compound; space group; system; functional; remark; result; experiment
CrMn3P4O16; #6; -; r2SCAN; -; largest single-site spin moment (m_max) 3.790 μ_B; -
bixbyite gallium oxide; -; P = 20 GPa; PET-OMAD-S (machine-learned potential); -; mean atomic volume 9.2 Å³/atom; Ga2O3 (C2/m) at ambient pressure: volume = 10.44 Å³/atom (273 K, diffraction)
In2GaPAs2; #8; -; LDA; -; formation energy -0.25 eV atom⁻¹; -
Si3CGe2; #156; (0001) plane strained biaxially by +2.25%; GFN1-xTB (tight binding); -; "electronic DOS in a window of about ±0.2 eV centered on the Fermi energy 0.046 states/eV per atom; energy difference ΔE with respect to the unstrained lattice 9.362 meV/atom; half-trace of the in-plane stress tensor (compression negative) 3.771 GPa"; -
Sr2ZnN2; I4/mmm; +2% biaxial strain in the (100) plane, other dimensions held; HSE06@PBE; -; calculated minimum direct energy gap 1.594 eV; -
Cd6S2Se3Te; #156; -; Stillinger-Weber (force field); -; "C44 28.73 GPa; Poisson's ratio (Hill) 0.259; isotropic aggregate V_P 4.124 km/s; transverse sound velocity v_t of the polycrystalline aggregate 2.353 km/s; Debye temperature Θ_D from the average sound velocity 257.4 K"; -
TaW2Mo2; #8; +1.12% shear, axes [010] and [100]; EAM (force field); -; "energy difference ΔE with respect to the unstrained lattice 0.784 meV/atom; shearing stress 1.387 GPa"; -
BiSbSeTe2; #160; -; r²SCAN+D3(BJ); doubtful: it includes the strain energy of another functional's geometry; formation energy -0.26 eV atom⁻¹; -
HfC; Fm-3m; on the lattice of HfN; PET-OMat-S (machine-learned potential); -; bulk modulus K 314 GPa; unstrained HfC (Fm-3m): bulk modulus = 241 GPa (298 K)
EuSnN2; #156; -; r2SCAN; doubtful: the average over energy may be far from the value at the Fermi level itself, and can even change the other way; electronic DOS in a window of about ±0.2 eV centered on the Fermi energy 0.645 states/eV per atom; -
Ba2ZrTiO6; #123; P4mm before relaxation; MACE-MPA-0 (machine-learned potential); -; relative energy E_rel (reference: P4/mmm structure) 0.00 meV/atom; -
AuPd4In3; #187; -; optB88-vdW; doubtful; electronic DOS in a window of about ±0.2 eV centered on the Fermi energy 0.607 states/eV per atom; -
B2NP; P-3m1; at 1 GPa; rVV10; -; electronic DOS in a window of about ±0.2 eV centered on the Fermi energy 0.098 states/eV per atom; -
AgIn; #164; -; PBEsol; doubtful: the k-mesh, or the interpolation on it, may be too coarse; "electronic DOS in a window of about ±0.2 eV centered on the Fermi energy 0.295 states/eV per atom; mean Fermi velocity ⟨v_F⟩ 9.906 10⁵ m/s"; -
KSrCO3F; #187; (0001) plane strained biaxially by -2%; PBE; doubtful; orientationally averaged effective hole mass (harmonic average) 1.806 m0; -
Mg3Zn3Al4N8; #5; -; PBE; -; electron effective mass m* 0.23 m0; -
Ag2TaNbO6; #146; (0001) plane strained biaxially by +3%; PBEsol; -; mean atomic volume 12.3 Å³/atom; -
Ga4Al2PAs5; P3m1; -; MACE-MPA-0 (machine-learned potential); without LO-TO splitting; highest optical phonon frequency at Γ 346 cm^-1; -
AgBSi; #194; -; PBEsol; -; "mass density 5.918 g cm⁻³; mean NN distance 2.263 Å; lattice constant a 3.430 Å; cell parameter along the c axis 8.082 Å; ⟨d⟩ from the Si site to its 3 NNs 1.980 Å"; -
InAl2P3; #156; uniaxial strain ∥ [1-100]: +2%; PBE; -; average transverse strain -0.494 %; -
SnGe7; Cm; at 2 GPa; rSCAN; -; calculated VBM–CBM gap 0.00 eV; SnGe7 (alloy, Fd-3m): band gap = 0.46 eV (film, 295 K, photoluminescence peak)
Ca2AlTaO6; I4/m; at 8 GPa; RPBE; -; electron effective mass m* 1.26 m0; -
Ti2CN; #59; uniaxial strain ∥ [010]: +0.8%; GFN1-xTB (tight binding); -; "energy difference ΔE with respect to the unstrained lattice 0.689 meV/atom; uniaxial tensile stress (negative in compression) 2.592 GPa"; -
TiN (titanium nitride); #194; uniaxial strain ∥ [11-20]: +2%; PBEsol; -; mean atomic volume 9.7 Å³/atom; unstrained TiN (Fm-3m): volume = 9.51 Å³/atom (diffraction)
NaCl-type cerium phosphide; -; -; PBEsol; without LO-TO splitting; highest optical phonon frequency at Γ 270 cm^-1; -
ordered Si0.5Ge0.25Sn0.25; #156; uniaxial strain ∥ [11-20]: -3%; GFN1-xTB (tight binding); -; "energy difference ΔE with respect to the unstrained lattice 6.234 meV/atom; uniaxial tensile stress (negative in compression) -2.564 GPa"; -
In2GaN3; #6; uniaxial strain ∥ [010]: +2.4%; PBEsol; -; "longest Ga–neighbour distance in the first coordination sphere 2.029 Å; average transverse strain -0.727 %"; -
CaZn2Ge2; #129; -; r2SCAN; -; electronic DOS in a window of about ±0.2 eV centered on the Fermi energy 0.176 states/eV per atom; -
Zr2MoN3; #164; -; PET-OMat-S (machine-learned potential); -; "C44 171.7 GPa; Poisson's ratio (Hill) 0.344; isotropic aggregate V_P 6.876 km/s; transverse sound velocity v_t of the polycrystalline aggregate 3.355 km/s; Debye temperature Θ_D from the average sound velocity 498.1 K"; -
GaVC2; #156; -; LDA; doubtful: the average over energy may be far from the value at the Fermi level itself, and can even change the other way; electronic DOS in a window of about ±0.4 eV centered on the Fermi energy 0.367 states/eV per atom; -
Li2TaNbO6; #5; -; revPBE; -; orientationally averaged effective hole mass (harmonic average) 1.605 m0; -
PbAl2S4; #66; (001) plane strained biaxially by -1%; PBEsol; -; "energy difference ΔE with respect to the unstrained lattice 1.578 meV/atom; half-trace of the in-plane stress tensor (compression negative) -1.054 GPa"; -